{"formula": "moissanite-6H (silicon carbide)", "expt.": "band gap = 3.0 eV (6H, UV-Vis-NIR transmission)", "xc": "HSE06+D3", "calculated Eg [eV]": 2.92}
{"formula": "Li12InAl3Sb8", "sg": "P-4, tetragonal", "xc": "r²SCAN+rVV10", "bulk elastic modulus [GPa]": 36}
{"formula": "ordered GeTe0.4S1.6", "sg": "P-4, tetragonal", "xc": "r2SCAN", "bulk elastic modulus [GPa]": 8}
{"formula": "Ag3CrF6", "sg": "R-3c, rhombohedral", "xc": "r2SCAN", "remark": "the magnetic order is undecided", "net magnetic moment μ [μ_B/atom]": 0.30}
{"formula": "Ac3AlO6", "sg": "Cmc21, orthorhombic", "xc": "HSE06", "calculated smallest valence-to-conduction band separation at the same k-point [eV]": 5.18, "calculated fundamental gap including spin–orbit effects [eV]": 5.07, "theoretical density [g/cm^3]": 7.85, "E_compound − E_competing phases [meV atom⁻¹]": 16}
{"formula": "LaGa6", "sg": "C2/m, monoclinic", "xc": "r2SCAN", "atomic volume [Å³ per atom]": 20.4}
{"formula": "CaPdF4", "sg": "I4/mcm, tetragonal", "xc": "r2SCAN", "calculated Eg [eV]": 1.48}
{"formula": "Pd3Se8", "sg": "P21", "xc": "r2SCAN", "formation energy [eV/atom]": -0.26}
{"formula": "GdPaO4", "sg": "I41/amd, tetragonal", "xc": "HSE06", "remark": "the magnetic order is undecided", "largest local moment [μ_B]": 6.89, "saturation magnetization [T]": 0.00, "E(lowest non-FM order) − E(FM) [meV per magnetic atom]": -1}
{"formula": "Rb4Nb9O16", "sg": "Fmm2, orthorhombic", "case": "(100) slab", "xc": "r2SCAN", "work function φ [eV]": 2.18}
{"formula": "MgFeSi2Te2", "sg": "C2/m, monoclinic", "xc": "r2SCAN", "remark": "the magnetic order is undecided", "net magnetic moment μ [μ_B/atom]": 0.01}
{"formula": "CaGe3", "sg": "R-3m, rhombohedral", "xc": "r²SCAN+rVV10", "Wulff-shape surface energy Σγ_hkl A_hkl/ΣA_hkl [J/m2]": 0.93, "Wulff area fraction of the main facet family [%]": 27, "ECS flatness": 1.15, "elongation ratio of the Wulff shape": 1, "degree of sphericity of the equilibrium crystal habit": 0.94, "ΔEf (5 nm particle) [eV/atom]": -0.226}